Computed values

| Compound | Symmetry | Case | experimental value | Theory | Remark | Top optical phonon [cm-1] |
|---|---|---|---|---|---|---|
| GaIn5PAs5 | P3m1 | - | - | PET-OMat-S+D3(BJ) (machine-learned potential) | without LO-TO splitting | 315 |
| wurtzite GaAs | P63mc | -2.4% uniaxial strain along [1-100], other dimensions held | GaAs (P63mc): highest zone-centre phonon = 267 cm⁻¹ (nanostructure, Raman scattering at room temperature) | Tersoff (force field) | without LO-TO splitting | 361 |
| LaCa2 | Fd-3m | - | - | DFT (PBEsol) | without LO-TO splitting | 247 |
| zinc-blende aluminium arsenide | F-43m | at 2 GPa | AlAs (zinc blende, F-43m) at ambient pressure: highest zone-centre phonon = 363 cm⁻¹ (Raman) | DFT (PBE) | without LO-TO splitting | 357 |
| rhombohedral lanthanum aluminium oxide | R-3c | +3% uniaxial strain along [0001] | - | DFT (PBEsol) | without LO-TO splitting | 738 |
| In2ScLaO6 | P-3m1 | - | - | MACE-MPA-0+D3(BJ) (machine-learned potential) | without LO-TO splitting | 609 |
| AgLiB2C2 | P-3m1 | - | - | PET-OMat-S (machine-learned potential) | without LO-TO splitting | 1081 |
| Na3InS2 | Pmmm | - | - | MACE-MPA-0 (machine-learned potential) | without LO-TO splitting | 307 |
| ordered Hf0.25Zr0.75O2 | P-42m | -1% biaxial strain in the (001) plane | - | DFT (PBEsol) | without LO-TO splitting | 723 |
| Ta2CoCu | P4/mmm | - | - | EAM (force field) | doubtful: it relaxed to a cell whose proportions differ from the given one's by over 8%; without LO-TO splitting | 250 |
| Sn2NiCo | Pnnm | - | - | PET-OMat-S (machine-learned potential) | without LO-TO splitting | 241 |
| B1 germanium carbide | - | +3% biaxial strain in the (001) plane, other dimensions held | - | PET-OMat-S (machine-learned potential) | without LO-TO splitting | 224 |
| SnPtS2Se2 | Pm | - | - | MACE-MPA-0+D3(BJ) (machine-learned potential) | without LO-TO splitting | 306 |
| silver orthothiophosphate (Ag3PS4) | I-42m | - | - | PET-MAD-S 1.6+D3(BJ) (machine-learned potential) | without LO-TO splitting | 485 |
| K5PS4Cl2 | Amm2 | - | - | PET-OMAD-S (machine-learned potential) | without LO-TO splitting | 534 |
| thallium bismuth disulfide (TlBiS2) | R-3m | +1.5% biaxial strain in the (0001) plane | - | DFT (PBE) | without LO-TO splitting | 226 |
| LiAlVP3 | Ama2 | - | - | PET-MAD-S 1.6 (machine-learned potential) | doubtful: it relaxed to a cell whose proportions differ from the given one's by over 8%; without LO-TO splitting | 435 |
| ordered Ba0.5Ca0.5RuO3 | P4/mmm | - | - | MACE-MPA-0 (machine-learned potential) | without LO-TO splitting | 688 |
| AlTaScAs | Pmmn | - | - | PET-OMAD-S (machine-learned potential) | without LO-TO splitting | 339 |
| ordered AlP0.8As0.2 | Imm2 | -1% uniaxial strain along [100] | - | DFT (PBEsol) | without LO-TO splitting | 445 |
| MoSeTe | P-3m1 | - | - | optB88-vdW | without LO-TO splitting | 306 |
| ordered Al0.75In0.25N | P-43m | at 3 GPa | - | DFT (PBE) | without LO-TO splitting | 677 |
| copper thiogallate (CuGaS2) | P63/mmc | - | CuGaS2 (chalcopyrite, I-42d): highest zone-centre phonon = 372 cm⁻¹ (Raman spectroscopy) | DFT-LDA | without LO-TO splitting | 476 |
| alpha-caesium chloride | - | - | CsCl (Pm-3m): highest zone-centre phonon = 101 cm⁻¹ (film, far-infrared transmission) | PBE+D3(BJ) | without LO-TO splitting | 90 |